NbSiC2 (P3m1) / GGA-PBE / DOS near EF (about ±0.4 eV): 0.284 states/eV per atom
CsHgSbSe₃ (Cmc2₁), (100) in-plane biaxial strain of -2% / PBE0@PBE / theoretical band gap: 2.15 eV [experimental value: unstrained CsHgSbSe3 (Cmcm): band gap = 1.6 eV (powder, diffuse reflectance)]
NbW₂Mo₃S₆Se₆ (P-62m), uniaxially strained by -3% along [0001] / GFN1-xTB (tight binding) (remark: doubtful: it relaxed to a cell whose proportions differ from the given one's by over 8%) / theoretical band gap: 0.00 eV
MnO (R-3m), -0.5% biaxial strain in the (0001) plane / GGA-PBEsol / hole conductivity effective mass (directional harmonic mean): 0.695 m_e / largest on-site spin moment: 4.262 μ_B / E_strained − E_unstrained: 0.504 meV per atom / average in-plane stress (tensile positive): -1.373 GPa [experimental value: unstrained MnO (AF rB1 (rhombohedrally distorted B1), R-3m): ordered moment = 4.45 μB (for Mn)]
Nb₃MoS₅Se₃ (Cm) / GFN1-xTB (tight binding) (remark: doubtful: it relaxed to a cell whose proportions differ from the given one's by over 8%) / DOS near EF (about ±0.4 eV): 0.670 states/eV per atom
MoSTe (P-3m1), +3% biaxial strain in the (0001) plane / PBE+D3(BJ) / E_strained − E_unstrained: 22.09 meV per atom / average in-plane stress (tensile positive): 5.426 GPa
Nb₃Cr₂Ga₁₁Al₂ intermetallic (Cmmm) / GGA-PBE / formation energy from the elements: -0.21 eV per atom
Mn₂P₂S₃Se₃ (Cm), (001) in-plane biaxial strain of -0.5% / LDA / volume: 20.2 Å^3/atom
strontium lead ruthenium oxide SrPbRu₂O₆ (I-42m) / SevenNet-l3i5 (machine-learned potential) / formation energy from the elements: -1.34 eV per atom
LiPtAuGa intermetallic (F-43m) / GGA-PBE (remark: without LO-TO splitting) / highest optical phonon frequency at Γ: 331 cm^-1
Mo₄S₃Se₅ (Pm) / PBE+D3(BJ) / cell length a: 5.585 Å / b lattice parameter: 3.228 Å / lattice parameter c: 12.57 Å / crystallographic density Dx: 6.411 g/cm3 / mean distance to the closest neighbouring atom: 2.452 Å / conventional-cell β: 90.46 °
chromium manganese silver oxide Cr₃Mn₃Ag₄O₁₂ (F222) / PBE+U / net magnetic moment μ: 1.00 Bohr magnetons per atom
magnesium zirconium oxide MgZr₂O₅ (Cmcm), at 5 GPa / HSE / theoretical smallest direct gap: 6.262 eV
Mg₁₄SiPb (Amm2) / SevenNet-l3i5 (machine-learned potential) / volume: 22.7 Å^3/atom
BaSrTi2O6 (R3m), -2.4% biaxial strain in the (0001) plane, other dimensions held / GGA-PBE (remark: doubtful) / hole conductivity effective mass (directional harmonic mean): 1.242 m_e
CsPbClBr₂ (P4/mmm), uniaxially strained by -4.5% along [100] / LDA / hole conductivity effective mass (directional harmonic mean): 0.091 m_e / E_strained − E_unstrained: 18.55 meV per atom / σ (uniaxial, tension positive): -3.791 GPa